r²SCAN run on Fe2 Ir1 (space group No. 141) finished: mean atomic volume = 13 A^3/atom
r²SCAN run on SrIn2P2 (space group R-3m) finished: mean atomic volume = 26 A^3/atom [experimental value: SrIn2P2 (P63/mmc): volume 25.86 Å³/atom (90 K, diffraction)]
r²SCAN run on Ba1 Cu2 Ge1 Se4 (space group No. 13) finished: mean atomic volume = 27 A^3/atom
r²SCAN run on Cs1 F4 O1 Sb1 (space group No. 74) finished: mean atomic volume = 19 A^3/atom
GGA-PBE run on B6 Ir1 Ta3 (space group No. 59) finished: mean atomic volume = 10 A^3/atom
r²SCAN run on In2 Pt2 Sr1 Zn1 (space group No. 191), no spin finished: mean atomic volume = 21 A^3/atom
GGA-PBE run on Co1 P1 W1 (space group No. 189) finished: mean atomic volume = 12 A^3/atom
HSE06+D3 run on rutile (TiO2) finished: mean atomic volume = 10 A^3/atom [experimental value: volume 10.40 Å³/atom (diffraction)]